Simulation summary

Within DFT-r2SCAN, Mn1 Sn1 (space group P6/mmm) is found to have a K0 of 63 GPa. Within DFT-r2SCAN, B1 Fe1 (space group Cmcm) is found to have a net magnetization of 0.96 μB/atom. Experiment gives B1 Fe1 (Pnma) a saturation moment per atom of 0.549 μB (powder, magnetometry). Al1 Cd1 Cu1 Te3 (space group Cm) was studied in r2SCAN+rVV10, where its crystal density equals 5.52 g cm⁻³, its decomposition energy (negative if stable) equals 16 meV atom⁻¹ and its cohesive energy equals 3.21 eV per atom. Within DFT-r2SCAN, the (001) surface of MnTl3 (space group P42/mnm) is found to have a work function Φ of 3.85 eV.